[DD-r2SCANH with spin-orbit coupling] cubic perovskite strontium zirconate: calculated band gap = 5.90 eV
[r2SCAN+rVV10] BaThZn4Si4 in P4/mmm: calculated band gap = 0.00 eV
[r²SCAN] tetragonal U2RbO6 in #129: calculated band gap = 0.50 eV
[r2SCAN+U] trigonal strontium hexafluorotitanate in #163: calculated band gap = 5.69 eV
[HSE06] CdGeN2 in Pna21: calculated band gap = 2.31 eV
[G0W0 with spin-orbit coupling] tetragonal FrIO4 in #88: calculated band gap = 6.10 eV
[HSE06] rhombohedral PdFrF3 in #166: calculated band gap = 3.73 eV
[PBE] stephanite (Ag5SbS4): calculated band gap = 0.54 eV [experimental value: band gap 1.62 eV (stephanite, powder, diffuse reflectance spectroscopy)]
[r2SCAN+U] K2CrRhF6 in Fm-3m: calculated band gap = 1.52 eV
[HSE06] Cs2HgPdF6 in Fm-3m: calculated band gap = 2.48 eV
[r²SCAN] orthorhombic LiCs3Si5 in #44, treated as non-magnetic: calculated band gap = 0.76 eV
[PBE] Ag2MnTeO6 in Imm2: calculated band gap = 0.09 eV
[HSE06] monoclinic AuCuNa4As2 in #12: calculated band gap = 1.08 eV
[PBE] Cs3AgSn4 in Ama2: calculated band gap = 0.64 eV
[r²SCAN] tetragonal AlMn4V2Si in #123: calculated band gap = 0.00 eV
[r²SCAN] trigonal Cu2LaLiP2 in #164: calculated band gap = 0.00 eV
[r2SCAN0] kyanite (Al2SiO5) in #2: calculated band gap = 9.26 eV [experimental value: band gap 9.4 eV (kyanite, 300 K, normal-incidence specular reflectance)]
[HSE06] hexagonal SnRbF3 in #186: calculated band gap = 5.43 eV
[PBE] NaGdMnF6 in P3: calculated band gap = 1.94 eV
[r2SCANh] tetragonal Al2CuPN4 in #82: calculated band gap = 3.32 eV
[HSE06] BiInTe2 in R-3m: calculated band gap = 0.00 eV
[r2SCANh] Li7N2Cl in R3m: calculated band gap = 2.70 eV
[r²SCAN] trigonal ZrCa2Si6 in #164: calculated band gap = 0.00 eV
[HSE06] trigonal CdBe4SrAs4 in #164: calculated band gap = 0.73 eV